First-principles data

With PBE+U, we obtain for Li3Fe4SnO8 (lithium iron tin oxide) (P-1) an enthalpy of formation of -1.86 eV per atom.

When Ag2AsKO4 (I-42m) is measured, the volume is 15.42 Å³/atom (293 K, diffraction). Calculations on Ag2AsKO4 (I-42m) with SevenNet-l3i5 (machine-learned potential) yield an atomic volume of 16.2 Å³ per atom.

Calculations on CoPb3Sb (cobalt lead antimonide) (P42/mnm) with PBE yield a net magnetization of 0.00 μB/atom.

Calculations on Sc2ZrSiO7 (Cm) with PBE yield a computed direct band gap of 4.518 eV.

With PBE, we obtain for intermetallic LiCrRu2 (Fm-3m) (+0.5% biaxial strain parallel to (001)) a frequency of the lowest Γ-point optical mode (negative values denote imaginary frequencies) of 96.55 cm-1.

With GFN1-xTB (tight binding), we obtain for ruthenium (at a pressure of 8 GPa) (remark: without LO-TO splitting) a highest-frequency Γ mode without LO–TO splitting of 232 cm-1.

With LDA, we obtain for intermetallic CoNiAl2 (P4/mmm) (at a pressure of 4 GPa) a frequency of the lowest Γ-point optical mode (negative values denote imaginary frequencies) of 197.8 cm-1.

With SCAN, we obtain for La2YScO6 (lanthanum yttrium scandium oxide) (P3m1) a computed direct band gap of 4.102 eV.

With MACE-MPA-0 (machine-learned potential), we obtain for Ti4AlSi3 (Pm) (-0.8% biaxial strain in the (010) plane) a total energy per atom referenced to zero strain of 1.479 meV/atom and a mean in-plane normal stress in the tension-positive convention of -1.983 GPa.

With PBE, we obtain for MgPb2Hg3S6 (P4/mmm) an atomic volume of 23.1 Å³ per atom.

With PBEsol, we obtain for SbTe3Tl3 (R3m) (+4.5% shear deformation between [0001] and [11-20]) (remark: doubtful) a min. Tl–1NN distance of 3.267 Å and a distance from thallium to the furthest atom in its first coordination sphere of 3.336 Å.

With PET-MAD-S 1.6 (machine-learned potential), we obtain for ordered Hf0.25Zr0.5Ti0.25O2 (I-42m) (-1.6% [001] uniaxial strain) an atomic volume of 10.9 Å³ per atom.

Calculations on Pb2FeNbO6 (lead iron niobium oxide) (P4/mmm) (+1% [001] uniaxial strain) with PBE (remark: not the ground state) yield a mean ε_trans of -0.245 %.

Calculations on NaZnF3 (Pnma) (+3% biaxial strain in the (001) plane) with r²SCAN yield a distance from sodium to the furthest atom in its first coordination sphere of 2.790 Å and a lattice strain Δd/d_0 of the (001) planes of -3.035 %.

Calculations on AgNCO (R3m) with PBEsol (remark: without LO-TO splitting) yield a highest-frequency Γ mode without LO–TO splitting of 2186 cm-1.

With HSE06@PBE, we obtain for Li2ZrN2 (P-3m1) (+1.5% uniaxial strain along [11-20]) a computed band-gap energy of 2.93 eV.